Simulation summary

Cu2CdSiSe2Te2 (space group C2) was studied in evGW0@r2SCAN, where its calculated lowest direct bandgap equals 0.918 eV.
cubic hafnium tantalum arsenide (Hf₃TaAs) (space group #221) was studied in r²SCAN, where its density of states N(E) averaged over approximately E_F ± 0.2 eV equals 0.531 states/eV per atom.
W2Al (space group I4/mcm) was studied in PET-MAD-S 1.6 (machine-learned potential), where its formation energy from the elements equals 0.1 eV atom⁻¹.
Within optB88-vdW, cubic intermetallic TiVMoCo (space group #216) is found to have a density of states N(E) averaged over approximately E_F ± 0.2 eV of 0.728 states/eV per atom and a mean Fermi speed of 2.397 10⁵ m/s.
Within r2SCAN+D4, β-NaFeO2-type magnesium silicon nitride (ε_biax = +2.25% in the (100) plane) is found to have an average volume per atom of 11 Å^3/atom.
monoclinic zinc hafnium oxide (Zn₂HfO₄) (space group #12) was studied in SCAN+rVV10, where its reciprocal of the direction-averaged inverse hole effective mass equals 1.293 m0.
TeO3 (space group Pnma) was studied in HSE12s+SOC, where its average volume per atom equals 12 Å^3/atom. Experiment gives TeO3 (R-3c) a volume of 11.27 Å³/atom (diffraction).
Within r2SCAN+SOC, cubic Na₄Br₃I (space group #221) is found to have a reciprocal of the direction-averaged inverse hole effective mass of 0.923 m0.